Calculations on CdZnS2 (P3m1) (+2% biaxial strain in the (0001) plane) with DFT-PBEsol yield a V/N of 22 Å³/atom.
As measured, SnSe (Fm-3m) has a volume of 27.27 Å³/atom (diffraction). Calculations on rock-salt SnSe (Fm-3m) with DFT-PBEsol yield a V/N of 26 Å³/atom.
Calculations on ZrSnTe4 (P2/m) with DFT (LDA) yield a V/N of 30 Å³/atom.
In experiments on unstrained BaO2 (I4/mmm), the volume is 16.52 Å³/atom (diffraction). With PET-MAD-S 1.6 (machine-learned potential), we obtain for tetragonal BaO2 (under uniaxial strain of -2% in the [100] direction) a V/N of 16 Å³/atom.
Calculations on ordered Cd0.25Zn0.75S0.75Te0.25 (Cm) with OFR2 yield a V/N of 23 Å³/atom.
Calculations on LaTeF (P63/mmc) with DFT (r2SCAN) yield a V/N of 24 Å³/atom.
With DFT-PBEsol, we obtain for SrZn2Pd3 (P6/mmm) a V/N of 18 Å³/atom.
Calculations on HfRuTi2N2 (Pm) with r²SCAN+SOC yield a V/N of 13 Å³/atom.
Calculations on RbPbIrH6 (P3m1) with DFT (r2SCAN) yield a V/N of 14 Å³/atom.
With hybrid DFT (HSE06), we obtain for AgHgSc2Au4Si4 (Imm2) a V/N of 18 Å³/atom.
When unstrained MoN (P63mc) is measured, the volume is 10.01 Å³/atom (diffraction). Calculations on MoN (P63/mmc) (+2.4% biaxial strain in the (11-20) plane) with DFT-PBEsol yield a V/N of 10 Å³/atom.
With HSE12s, we obtain for TaVGa (Imma) (-0.5% biaxial strain in the (100) plane) a V/N of 15 Å³/atom.
With DFT (r2SCAN), we obtain for Co4AgRuAl4 (P2/m) (remark: doubtful) a V/N of 13 Å³/atom.
Calculations on LaCoAl6 (P4/mmm) with DFT (r2SCAN) yield a V/N of 18 Å³/atom.
Calculations on InAl2P2As (I-4m2) with DFT-PBEsol yield a V/N of 23 Å³/atom.
In experiments on unstrained ZnS (4-layer polytype, P63mc), the volume is 19.81 Å³/atom (diffraction). With Stillinger-Weber (force field), we obtain for ZnS (P3m1) (biaxial ε∥ = +0.8%, (0001) plane) a V/N of 20 Å³/atom.
Calculations on Ga5AlP2As4 (R3) (under uniaxial strain of +1.2% in the [1-100] direction) with DFT (r2SCAN) yield a V/N of 22 Å³/atom.
Calculations on HfZrMoRh (F-43m) with DFT (LDA) yield a V/N of 17 Å³/atom.
With DFT-PBEsol, we obtain for KHTe (P1) a V/N of 28 Å³/atom.
With DFT-PBEsol, we obtain for ordered Mg0.5Cd0.25Zn0.25S (I-42m) a V/N of 22 Å³/atom.
With DFT-PBEsol, we obtain for Fr2PdH6 (Fm-3m) (under 2 GPa pressure) a V/N of 18 Å³/atom.
Calculations on ordered Si0.5Sn0.5 (P-6m2) (biaxial ε∥ = -0.8%, (0001) plane) with DFT-PBEsol yield a V/N of 27 Å³/atom.
With DFT-PBEsol, we obtain for TaTiN2 (Cmc2_1) a V/N of 10 Å³/atom.
Calculations on Bi5SbO8S (P1) with DFT (r2SCAN) yield a V/N of 19 Å³/atom.
Calculations on ZnCd2Hg3Te6 (P3m1) with r²SCAN+rVV10+SOC yield a V/N of 33 Å³/atom.
Calculations on SrHfO3 (Cmcm) (biaxial ε∥ = +3%, (010) plane) with MACE-MPA-0 (machine-learned potential) yield a V/N of 15 Å³/atom.
Calculations on Ga3PSb2 (P3m1) (under 1 GPa pressure) with mBEEF (remark: doubtful: the cell isn't fully relaxed) yield a V/N of 25 Å³/atom.
When unstrained BP (F-43m) is measured, the volume is 11.77 Å³/atom (diffraction). Calculations on zinc-blende BP (F-43m) (+1% uniaxial strain along [110]) with r²SCAN+D3(BJ)-ATM yield a V/N of 12 Å³/atom.
With MACE-MPA-0 (machine-learned potential), we obtain for ordered BiOCl0.5Br0.5 (P4mm) (remark: doubtful: it relaxed to a cell whose proportions differ from the given one's by over 8%) a V/N of 23 Å³/atom.
With PET-MAD-S 1.6+D3(BJ) (machine-learned potential), we obtain for AsSeCl (P3m1) (under 4 GPa pressure) a V/N of 22 Å³/atom.
With r²SCAN+D3(BJ), we obtain for ordered BeTe0.25Se0.75 (Amm2) a V/N of 19 Å³/atom.
With DFT-PBEsol, we obtain for ordered Cs0.25Rb0.75HPo (Imm2) a V/N of 33 Å³/atom.